Computed values

## Ga₃P₂As (Imm2), (010) slab, 5.9-Å-thick slab
revPBE results
calculated lowest direct bandgap: 1.000 eV

## CoCdF₄ (Cmmm), (010) slab, 3.5-Å-thick slab
RPBE results
net magnetic moment μ: 0.50 μ_B/atom

## Ga5Al3As8 (P3m1), Ge substituting for Ga (site 5 of 5), 1 in 15
r2SCAN+D3(BJ) results
remark: doubtful: it includes the strain energy of another functional's geometry
substitution energy: 1.62 eV

## MgZn2O3 (P63mc), neutral Zn-on-Mg antisite, 48-atom cell, from the pure elements
PET-OMat-S+D3(BJ) (machine-learned potential) results
energy of formation: 2.52 eV

## alpha′-FeCo, (110) slab, 12.1-Å-thick slab
DFT-PBE results
net magnetic moment μ: 2.27 μ_B/atom

## Fe₃Ta (Fm-3m)
DFT-r2SCAN results
net magnetic moment μ: 1.46 μ_B/atom

## Li (Im-3m), neutral Li vacancy, 54-atom cell
DFT-PBE results
average outward displacement of the defect's nearest neighbors: -0.194 angstrom
maximum displacement of a host atom from its unrelaxed position: 0.194 angstrom

## tetragonal tungsten(VI) oxide (P4/nmm)
DFT-PBEsol results
remark: doubtful
CBM effective mass: 0.24 m₀
measured: WO3 (P21/c): electron mass = 0.9 m_e (298 K, approximate value)

## Zn₂CdMgTe₄ (P-4m2), neutral Cd antisite on the Te site (CdTe) (next to 2 Cd and 2 Zn), 32-atom supercell
DFT-PBE results
calculated largest energy gap near the Fermi level: 0.774 eV
calculated energy gap between occupied and unoccupied states: 0.000 eV

## Zn5S3SeTe (Imm2)
PET-OMat-S (machine-learned potential) results
frequency of the lowest Γ-point optical mode (negative values denote imaginary frequencies): 46.84 cm⁻¹

## HfZr2Si3N8 (P1)
PET-OMAD-S (machine-learned potential) results
formation enthalpy: -1.25 eV atom⁻¹

## NiAs-type CrSb (P63/mmc), (11-20) surface, 5.9 Å film
MACE-MPA-0 (machine-learned potential) results
surface energy σ: 0.99 J/m2

## NbTaCN (P3m1)
DFT-PBEsol results
elastic-constant Debye temperature T_D: 581.0 K

## Cd₂CaP₂ (P-3m1), (11-20) slab, 4.3-Å-thick slab
DFT-PBE results
surface energy σ: 0.65 J/m2

## PtZrGe (F-43m), Ag dopant on a Pt site (AgPt), substituted fraction x = 1/8
DFT-PBE results
remark: doubtful
net spin magnetization integrated over the cell: 0.304 Bohr magnetons
largest atomic spin magnetic moment: 0.016 Bohr magnetons

## Ti₄CN₃ (P4/mmm), (110) slab, 8.5-Å-thick slab
DFT-r2SCAN results
density of states within about 0.2 eV of the Fermi energy: 0.360 states/eV per atom

## MnLiAs (P4/nmm), (100) slab, 3.8-Å-thick slab
DFT-PBEsol results
remark: not the ground state
vacuum work function: 3.40 eV

## Mo₃B₂ (P4/mbm)
DFT-PBE results
density of states within about 0.4 eV of the Fermi energy: 0.532 states/eV per atom

## barium carbonate (BaCO₃) (Pnma), (001) slab, 4.4-Å-thick slab
HSE06@PBE results
calculated lowest direct bandgap: 5.096 eV

## Mg₄Cs₈SbAs₃I₄ (P1)
PET-OMAD-S (machine-learned potential) results
V/N: 42.8 Å3/atom

## SnGe3 (P-3m1)
DFT-PBEsol results
V/N: 25.7 Å3/atom

## GeSiO₄ (P2₁/c), (001) slab, 4.7-Å-thick slab
PBEsol+D3 results
calculated lowest direct bandgap: 4.227 eV

## Ta₃TiC₃ (R3m), Nb dopant on a Ta site (NbTa) (site 1 of 3), substituted fraction x = 1/12
PET-MAD-S 1.6 (machine-learned potential) results
substitution energy: 0.03 eV

## AlGa₃Mg₂O₈ (Cm), neutral Mg antisite on the Ga site (MgGa) (4-fold site), 28-atom supercell
DFT-PBE results
largest atomic spin magnetic moment: 0.087 Bohr magnetons

## RhAsI (P3m1), sheet, 2 monolayers
PBE+D3(BJ) results
density of states within about 0.2 eV of the Fermi energy: 0.594 states/eV per atom

## zinc-blende aluminum arsenide (F-43m)
GFN1-xTB (tight binding) results
V/N: 21.7 Å3/atom
measured: volume = 22.67 Å³/atom (diffraction)

## Pb2TiSnO6 (I4mm), F substituting for O (next to 1 Sn), 16.7% F
DFT-HSE06 results
calculated largest energy gap near the Fermi level: 1.703 eV
calculated energy gap between occupied and unoccupied states: 1.266 eV
net spin magnetization integrated over the cell: 1 Bohr magnetons
largest atomic spin magnetic moment: 0.342 Bohr magnetons

## MoTaTe₄ (P-6m2), neutral O interstitial (Oᵢ), 24-atom supercell
rev-vdW-DF2 results
maximum displacement of a host atom from its unrelaxed position: 0.202 angstrom

## NiCoSi₄ (C2/m)
DFT (LDA) results
shortest interatomic distance: 2.267 angstrom

## Al₂TeSe, Sb dopant on a Se site (SbSe) in a sheet, substituted fraction x = 1/9
WC results
remark: doubtful
conduction band minimum below the vacuum level: 4.73 eV

## Co (Fm-3m), (111) surface, 6.1 Å film
DFT-PBE results
density of states within about 0.2 eV of the Fermi energy: 1.291 states/eV per atom
spin polarisation of the electronic states near the Fermi level: -78.08 %
largest atomic spin magnetic moment: 1.765 Bohr magnetons

## ReWS₄, sheet
DFT (LDA) results
density of states within about 0.4 eV of the Fermi energy: 0.384 states/eV per atom